First-principles data

Task: estimate the PBE+D3 result for a neutral Ag vacancy (site 2 of 3) in Ag3 Cu5 O4 in P2/m (simulation box of 24 atoms) (remark: doubtful).
Answer: net spin moment of the cell 0.301 μB and largest spin moment on one atom 0.022 μB

Task: estimate the MACE-MPA-0+D3(BJ) (machine-learned potential) result for Hg1 Te1 in F-43m.
Answer: volume 35.4 Å³/atom
In experiments on it, the volume is 34.01 Å³/atom (diffraction).

Q: What does LDA give for an isolated sheet of 3R-MoS2 (2-layer)?
A: The cleavage energy is 0.21 J/m2.

Task: estimate the PBEsol result for the (110) surface of MoGeSi in I4mm (11.5 Å film).
Answer: surface energy 2.20 J/m2

Task: estimate the r²SCAN result for Al on the Pb site (8-fold site) in shandite-type Co3Pb2S2 (12.5% Al substitution).
Answer: lattice constant a 5.448 Å, lattice constant c 13.93 Å, mean distance from the doped site to its 8 nearest neighbours 2.715 Å and change in volume per atom -1.911 %

Q: What does PBE give for As at a substitutional site in S in P3_221 (substituted fraction x = 1/27)?
A: The lattice constant a is 5.035 Å, the lattice constant c is 4.418 Å, the mean distance from the doped site to its 2 nearest neighbours is 2.269 Å and the change in volume per atom is 2.213 %.

Q: What does PBE give for the (10-10) surface of hexagonal FeGe in P6/mmm (10.0 Å film)?
A: The surface energy is 1.44 J/m2.

Task: estimate the SevenNet-0 (machine-learned potential) result for the (001) scheelite-type AgO4I surface (5.8-Å-thick slab).
Answer: surface energy 0.10 J/m2

Q: What does HSE06@PBE give for the (10-10) Mg1 S1 surface in P6_3mc (7.0-Å-thick slab)?
A: The ionization energy is 7.37 eV.

Q: What does PBEsol give for the (100) surface of LaBiOSe2 in P4/nmm (8.2 Å film)?
A: The ionization energy is 4.96 eV.

Task: estimate the PBE result for Fe on the Ga site (next to 3 P and 1 Sb) in As2 Ga5 P2 Sb1 in Cm (substituted fraction x = 1/15) (remark: doubtful: the moment doesn't fit the electron count, so bands are partly filled on this k-mesh).
Answer: computed gap between filled and empty levels 0.000 eV

Task: estimate the PBEsol result for the (010) Pt2 Si1 surface in Pnma (3.6-Å-thick slab) (remark: doubtful).
Answer: density of states within about 0.2 eV of the Fermi level 0.380 states/eV per atom

Task: estimate the LDA result for C6 Ge1 Si5 in P31m.
Answer: energy of mixing from SiC and GeC in the P63mc structure 1.089 meV/atom

Task: estimate the PBE+D3(BJ) result for the (110) HP3-SiS2 surface (17.1-Å-thick slab).
Answer: computed band gap 2.37 eV

Task: estimate the PBE result for P on the Se site (site 4 of 5) in Bi6 Se5 Te1 in P3m1 (substituted fraction x = 1/15) (remark: doubtful).
Answer: net spin moment of the cell 0.000 μB and largest spin moment on one atom 0.000 μB

Task: estimate the r²SCAN result for the (100) Ba1 Fe2 O8 P2 surface in P-1 (8.1-Å-thick slab).
Answer: net magnetic moment 0.62 μB/atom